{"formula": "Sn-Au compound SnAu", "sg": "P6_3/mmc", "xc": "WC", "volume [Å³/atom]": 27}
{"formula": "tin platinum selenide SnPtSe4", "sg": "P-3m1", "xc": "PET-MAD-S 1.6 (machine-learned potential)", "remark": "doubtful: it includes the strain energy of another functional's geometry", "formation energy [eV per atom]": -0.4}
{"formula": "indium gallium nitride InGa2N3", "sg": "Imm2", "xc": "PBEsol+D3(BJ)", "calculated direct gap E_g,dir [eV]": 0.794}
{"formula": "Cd3SSe2", "sg": "P-3m1", "xc": "PBEsol", "remark": "doubtful", "electronic density of states near the Fermi level (within about 0.2 eV) [states/eV per atom]": 0.156}
{"formula": "ordered In0.5Ga0.5N", "sg": "P3m1", "case": "(0001) biaxial strain, ε = +1.5%", "xc": "MACE-MPA-0 (machine-learned potential)", "volume [Å³/atom]": 14}
{"formula": "sodium copper arsenide NaCuAs", "sg": "P6_3/mmc", "xc": "WC", "remark": "without LO-TO splitting", "top zone-centre optical mode [1/cm]": 263}
{"formula": "barium hafnium titanium oxide Ba3HfTi2O9", "sg": "Pmm2", "case": "uniaxial strain ε = -1.6% along [010]", "xc": "SevenNet-0 (machine-learned potential)", "volume [Å³/atom]": 14}
{"formula": "InAlAsSb", "sg": "Pmm2", "xc": "HSE06@PBE", "calculated E_g [eV]": 0.8}
{"formula": "AuZn3", "sg": "R-3m", "xc": "PBEsol", "density ρ [g/cm3]": 10.95, "mean nearest-neighbour distance [Å]": 2.668, "unit cell dimension a [Å]": 2.838, "c [Å]": 25.64, "average Zn-site bond length (12 nearest neighbors) [Å]": 2.757}
{"formula": "3C-carborundum", "case": "(001) biaxial strain, ε = +0.5%", "xc": "GFN1-xTB (tight binding)", "remark": "without LO-TO splitting", "top zone-centre optical mode [1/cm]": 681, "lab value": "unstrained SiC (3C (zinc blende), F-43m): highest zone-centre phonon = 797.5 cm⁻¹ (292 K, FTIR reflectance)"}
{"formula": "chromium bismuth molybdenum antimonide CrBiMoSb3", "sg": "Pm", "case": "under uniaxial strain of +2.4% in the [100] direction, other dimensions fixed", "xc": "PBEsol", "mean nearest-neighbour distance [Å]": 2.737, "min. Mo–1NN distance [Å]": 2.710, "distance from Mo to its farthest first-shell neighbor [Å]": 2.818}
{"formula": "gallium aluminum arsenide Ga4Al3As7", "sg": "Cm", "case": "Cm atomic arrangement with 52% mixed pairs", "xc": "HSE06@PBE", "calculated direct gap E_g,dir [eV]": 1.814}
{"formula": "vanadium disilicide", "sg": "I4/mmm", "xc": "PET-OMat-S (machine-learned potential)", "remark": "without LO-TO splitting", "top zone-centre optical mode [1/cm]": 392}
{"formula": "lead strontium tin oxide PbSrSn2O6", "sg": "P4/mmm", "xc": "PBEsol", "density ρ [g/cm3]": 7.739, "mean nearest-neighbour distance [Å]": 2.200, "unit cell dimension a [Å]": 4.070, "c [Å]": 8.140, "average Pb-site bond length (12 nearest neighbors) [Å]": 2.895}
{"formula": "15R-zinc monosulfide", "case": "uniaxial strain ε = +0.5% along [1-100]", "xc": "PBE", "unit cell dimension a [Å]": 3.861, "c [Å]": 47.17, "density ρ [g/cm3]": 3.998, "mean nearest-neighbour distance [Å]": 2.359, "min. S–1NN distance [Å]": 2.358, "distance from S to its farthest first-shell neighbor [Å]": 2.363, "lab value": "unstrained ZnS (15R, R3m): a = 3.83, c = 46.84 Å; unstrained ZnS (phase not stated): density = 4.08 g/cm³"}
{"formula": "Li2MgO8P2Sr", "sg": "P-3", "xc": "PBE", "average electron effective mass [m₀]": 0.49}
{"formula": "MoS3TaTe", "sg": "P3m1", "xc": "SevenNet-l3i5 (machine-learned potential)", "remark": "doubtful: it includes the strain energy of another functional's geometry", "formation energy [eV per atom]": -0.7}
{"formula": "ThPt2Ge2", "sg": "I4/mmm", "xc": "PET-OMat-S (machine-learned potential)", "formation energy [eV per atom]": -0.8}
{"formula": "lutetium gallium oxide LuGaO3", "sg": "P3m1", "case": "(0001) biaxial strain, ε = -3.6%", "xc": "PBEsol", "remark": "doubtful", "volume [Å³/atom]": 12}
{"formula": "CGe3", "sg": "P-4m2", "xc": "MACE-MPA-0 (machine-learned potential)", "remark": "doubtful: it relaxed to a cell whose proportions differ from the given one's by over 8%", "formation energy [eV per atom]": 0.4}
{"formula": "alpha-titanium", "sg": "P6_3/mmc", "case": "uniaxial strain ε = +0.75% along [0001]", "xc": "PET-OMAD-S (machine-learned potential)", "lowest ω_opt(Γ) (< 0 if imaginary) [1/cm]": 133.3}
{"formula": "Rb2Ge2Br3I3", "sg": "Cm", "xc": "LAK", "remark": "doubtful: it includes the strain energy of another functional's geometry", "formation energy [eV per atom]": -1.1}
{"formula": "Nb-Rh compound NbRh2", "sg": "P6_422", "case": "pressurized to 4.5 GPa", "xc": "PBE", "unit cell dimension a [Å]": 4.827, "c [Å]": 6.776, "density ρ [g/cm3]": 10.88, "mean nearest-neighbour distance [Å]": 2.646}
{"formula": "cobalt iridium palladium silicide Co2IrPd2Si5", "sg": "P4mm", "xc": "TPSS", "electronic density of states near the Fermi level (within about 0.2 eV) [states/eV per atom]": 0.561}
{"formula": "SSb2SeTh2", "sg": "P2_1/m", "case": "pressurized to 3 GPa", "xc": "r²SCAN", "unit cell dimension a [Å]": 8.389, "b [Å]": 4.189, "c [Å]": 8.613, "density ρ [g/cm3]": 8.982, "mean nearest-neighbour distance [Å]": 2.935, "average Sb-site bond length (8 nearest neighbors) [Å]": 3.124}
{"formula": "Ta-Cu compound Ta2Cu", "sg": "P4/mmm", "xc": "SevenNet-l3i5 (machine-learned potential)", "remark": "doubtful: it relaxed to a cell whose proportions differ from the given one's by over 8%", "G_VRH [GPa]": 37.12, "Hill Young's modulus E_H [GPa]": 104.3, "elastic tensor component C11 [GPa]": 239.4, "elastic tensor component C12 [GPa]": 135.3, "elastic tensor component C13 [GPa]": 166.1, "elastic tensor component C33 [GPa]": 222.3}
{"formula": "nickel monosilicide", "sg": "Pnma", "case": "at the lattice parameters of TiSi", "xc": "PBEsol", "mean nearest-neighbour distance [Å]": 2.292, "average Ni-site bond length (7 nearest neighbors) [Å]": 2.595}
{"formula": "Al2PBi", "sg": "R-3m", "case": "+1.2% biaxial strain in the (0001) plane", "xc": "PBEsol", "density of states at the Fermi energy [states/eV per atom]": 0.408, "⟨v_F⟩ [10⁵ m/s]": 9.595, "strain energy per atom [meV atom⁻¹]": 2.403, "mean in-plane stress σ_∥ (positive = tensile) [GPa]": 1.470}
{"formula": "yttrium lutetium aluminum oxide YLuAl2O6", "sg": "P-3m1", "case": "uniaxial strain ε = +1.2% along [0001]", "xc": "r²SCAN", "average electron effective mass [m₀]": 0.40}
{"formula": "Ga2Te5", "sg": "I4/m", "xc": "r2SCAN+D4", "remark": "without LO-TO splitting", "top zone-centre optical mode [1/cm]": 236}
{"formula": "manganese metatitanate", "sg": "R3c", "case": "(0001) biaxial strain, ε = -2.25%", "xc": "MACE-MPA-0 (machine-learned potential)", "strain energy per atom [meV atom⁻¹]": 12.07, "mean in-plane stress σ_∥ (positive = tensile) [GPa]": -7.527}
{"formula": "iridium", "xc": "PBE", "bulk modulus [GPa]": 351, "lab value": "bulk modulus = 364 GPa"}